According to PET-MAD-S 1.6+D3(BJ) (machine-learned potential), Be<sub>4</sub>Te<sub>3</sub>Se in #215 has a volume per atom of 20.8 Å³ per atom.

At the LDA level, Sc<sub>2</sub>Ge<sub>2</sub>Se<sub>3</sub>S<sub>2</sub> in #164 (remark: doubtful) shows an average electron effective mass of 0.29 m0.

At the MACE-MPA-0 (machine-learned potential) level, Ti<sub>2</sub>GaSeS<sub>2</sub>(100) in #5 (film thickness 3.5 Å) shows an E<sub>surf</sub> of 0.40 J/m2.

At the PBE+D3(BJ) level, a sheet of MgSn3O4 in Cm (2 layers) shows an energy of cleavage of 0.87 J/m2.

According to r²SCAN, a (110)-oriented film of LiAg (film thickness ~11 Å) has an electronic density of states near the Fermi level (within about 0.2 eV) of 0.293 states/eV per atom.

At the HSE06 level, Ge(001) in #96 (film thickness: 3.6 Å, termination: H) (remark: doubtful: the cells may differ in a second way, such as a distortion that only some of them made, so their differences needn't come from the stated change) shows a theoretical minimum vertical band gap of 3.638 eV.

According to r²SCAN, B27 TiSi(100) (film thickness 16.3 Å) has an electronic density of states near the Fermi level (within about 0.2 eV) of 0.467 states/eV per atom.

According to PBEsol, Li<sub>2</sub>HOI(001) in #62 (film thickness 9.7 Å) has an E<sub>surf</sub> of 0.22 J/m2.

At the LDA level, In2Ga6Te2SbSe5 in Pm (close pair) (remark: doubtful: it includes the strain energy of another functional's geometry) shows a pair interaction energy E<sub>int</sub> (negative values indicate attraction) of 0.028 eV.

At the PBEsol level, W<sub>3</sub>Mo<sub>2</sub> in #69 shows an electronic density of states near the Fermi level (within about 0.2 eV) of 0.505 states/eV per atom.

At the PBE0 level, Sr<sub>4</sub>HfZrTi<sub>2</sub>O<sub>12</sub> in #25 shows a theoretical energy gap of 5.13 eV.

At the rev-vdW-DF2 level, SnPb4S3Te2 in Cm shows a unit cell dimension a of 7.536 Å, a lattice constant b of 4.351 Å and a c-axis length of 17.92 Å.

According to PBE, InAlPAs in #31 has an E<sub>form</sub> of -0.38 eV per atom.

At the PBE level, neutral Li in an interstitial position (Li<sub>i</sub>) in tetragonal perovskite PbTiO<sub>3</sub> (30-atom supercell, referenced to the pure elements) (remark: doubtful: it includes the strain energy of another functional's geometry) shows a formation energy E<sub>f</sub> of 0.28 eV.

According to PBE+D3(BJ), a sheet of In4Ga2Se5S in Cm (1 layer) (remark: doubtful) has an ionization energy of 6.01 eV.

At the PBE level, a Pb-for-Bi substitution (PbBi) in rhombohedral BiFeO<sub>3</sub> in #161 (sublattice concentration 1/6) shows a unit cell dimension a of 5.602 Å, a c-axis length of 14.00 Å, a mean dopant-site bond length (CN = 6) of 2.569 Å and an atomic volume change ΔΩ/Ω<sub>0</sub> of -1.029 %.

At the PBEsol level, the (001) surface of AgP2 in P21/c (3.6 Å film) shows an average nearest-neighbour interatomic distance of 2.234 Å, a z<sub>max</sub> − z<sub>min</sub> of the slab's atomic positions of 2.113 Å and a minimum interatomic distance of 2.107 Å.

According to RPBE, a neutral N vacancy (VN) (site 2 of 6) in ScGa<sub>2</sub>Al<sub>3</sub>N<sub>6</sub> in #8 (36-atom supercell) has a theoretical largest energy gap near the Fermi level of 2.154 eV and a theoretical E<sub>gap</sub> (HOMO-LUMO) of 0.000 eV.

At the PBE level, W<sub>2</sub>Mo<sub>5</sub>(0001) in #166 (film thickness 12.7 Å) shows a work function φ of 3.97 eV.

According to PBE, LiCa<sub>2</sub>Mg in #225 has an electronic density of states near the Fermi level (within about 0.2 eV) of 1.101 states/eV per atom and an average electron speed at the Fermi level of 4.399 10⁵ m/s.

According to r²SCAN, 1T-LiTiS<sub>2</sub>(10-10) (film thickness 11.7 Å) (remark: doubtful: it includes the strain energy of another functional's geometry) has an E<sub>surf</sub> of 0.65 J/m2.

According to r²SCAN, a Si-for-Au substitution (SiAu) in AuPS<sub>4</sub> in #82 (sublattice concentration 1/4) has a unit cell dimension a of 6.171 Å, a c-axis length of 7.340 Å, a mean dopant-site bond length (CN = 4) of 2.153 Å and an atomic volume change ΔΩ/Ω<sub>0</sub> of 1.100 %.

According to MACE-MPA-0+D3(BJ) (machine-learned potential), the (11-20) surface of ferroelectric LiNbO3 in R3c (5.2 Å film) has an E<sub>surf</sub> of 1.16 J/m2.

According to PBEsol, a neutral Zn vacancy (VZn) in Ru<sub>2</sub>ZnGe in #123 (32-atom supercell) has an average outward movement of the atoms coordinating the defect site of 0.016 Å and a maximum change in position of a host atom of 0.086 Å.

At the PBE level, a (0001)-oriented film of In (~14 Å thick, outermost In replaced by Ge) shows a theoretical energy gap of 0.00 eV.

According to SevenNet-l3i5 (machine-learned potential), FeSb2 in Pnnm has an E<sub>form</sub> of -0.06 eV per atom. Experimentally, it has a formation enthalpy of -15.1 kJ/mol (298 K).

At the PET-OMat-S (machine-learned potential) level, Sn<sub>2</sub>Si<sub>3</sub>CGe<sub>4</sub> in #8 shows a frequency of the lowest Γ-point optical mode (negative values denote imaginary frequencies) of 48.87 cm-1.

According to PBEsol, face-centered cubic Ru has a volume per atom of 13.4 Å³ per atom. When Ru (P63/mmc) is measured, the volume is 13.57 Å³/atom (diffraction).

According to PBE, PbFCl-type BaFCl has a unit cell dimension a of 4.431 Å, a c-axis length of 7.328 Å, a density of 4.427 g/cm3, an average nearest-neighbour interatomic distance of 2.864 Å and a mean nearest-neighbour (NN) distance of barium for a coordination number of 4 of 2.674 Å. Experiment gives it a = 4.394 Å (PbFCl type) and a density of 4.51 g/cm³ (tetragonal, 291 K).

At the PBEsol level, K<sub>3</sub>GaCl<sub>6</sub> in #225 shows a density of 2.322 g/cm3, an average nearest-neighbour interatomic distance of 2.679 Å, a unit cell dimension a of 10.46 Å and a mean nearest-neighbour (NN) distance of potassium for a coordination number of 6 of 3.427 Å.

According to PBEsol, RuCoAl<sub>2</sub>(110) in #123 (film thickness 8.2 Å) has an electronic density of states near the Fermi level (within about 0.2 eV) of 0.890 states/eV per atom.

According to PBE, an isolated sheet of WMoS<sub>4</sub> in #6 (1-layer-thick film) has an ionization energy of 5.80 eV.